Computed values

Formula, Space group, Case, Functional, Remark, Result, experiment
Bi₂RuFeO₆, "R3, #146", +2.4% uniaxial strain along [0001], DFT (PBEsol), -, avg. transverse strain εT -0.536 %, -
Zn4SSeTe2, R3m, -, PET-OMAD-S (machine-learned potential), -, bulk modulus K 56 GPa, -
Pb₂ZrSnO₆, "P4mm, #99", -3.6% uniaxial strain along [001], DFT (PBE), doubtful, hole effective mass (harmonic mean over directions) 0.675 m₀, -
YInN2, R-3m, -, LAK, -, calculated energy gap 1.76 eV, -
TiO₂, -, sheet, DFT (PBE), -, hole effective mass (harmonic mean over directions) 2.137 m₀, -
HfMoS₄, -, "sheet, on the lattice of TiMoS4", DFT (LDA), -, calculated energy gap 0.00 eV, -
Pb2HfSnO6, P4mm, +1% biaxial strain in the (001) plane, DFT (PBEsol), -, a-axis lattice constant 4.146 angstrom; cell parameter along the c axis 8.178 angstrom; D_calc 9.540 g/cm³; average nearest-neighbor distance 2.145 angstrom; min. Sn–1NN distance 1.992 angstrom; distance from Sn to its farthest first-shell neighbor 2.085 angstrom, -
Pb₂Zn₂SeSTe₂, "P3m1, #156", -, PET-OMAD-S (machine-learned potential), -, atomic volume 32.1 Å³/atom, -
Ba4BiAs, Cmcm, "+2.25% biaxial strain in the (100) plane, other dimensions held", DFT (PBE), doubtful, E_strained − E_unstrained 7.509 meV/atom, -
BaPbSn2O6, Amm2, -1.6% biaxial strain in the (001) plane, DFT (PBE), -, atomic volume 14.2 Å³/atom, -
AuPdNi₂, "I-4m2, #119", -, DFT (PBEsol), -, atomic volume 13.2 Å³/atom, -
TaSbO5, Pmc21, -, PET-MAD-S 1.6 (machine-learned potential), -, atomic volume 15.5 Å³/atom, -
WReO₆, "P4/mmm, #123", -, PET-OMAD-S (machine-learned potential), -, "Voigt–Reuss–Hill shear modulus 126.3 GPa; isotropic Young's modulus in the Voigt–Reuss–Hill (VRH) scheme 322.5 GPa; maximum zone-centre vibrational frequency of the computational cell 1034 cm⁻¹; ν_VRH 0.276; speed of sound (longitudinal, polycrystalline) 7.548 km/s; polycrystalline shear wave velocity 4.197 km/s", -
Ge3Si3N8, R-3m, -, rSCAN, -, average electron effective mass 0.36 m₀, -
wurtzite AlN, P63mc, -, PBEsol0, -, calculated minimum vertical band gap 6.325 eV, "band gap 6.1 eV (wurtzite, 0 K)"
TaP, "I4₁md, #109", -, rev-vdW-DF2, without LO-TO splitting, ω_max(Γ) 407 cm⁻¹, "highest zone-centre phonon 410.9 cm⁻¹ (non-centrosymmetric body-centred tetragonal (NbAs type), single crystal, 300 K, polarized micro-Raman)"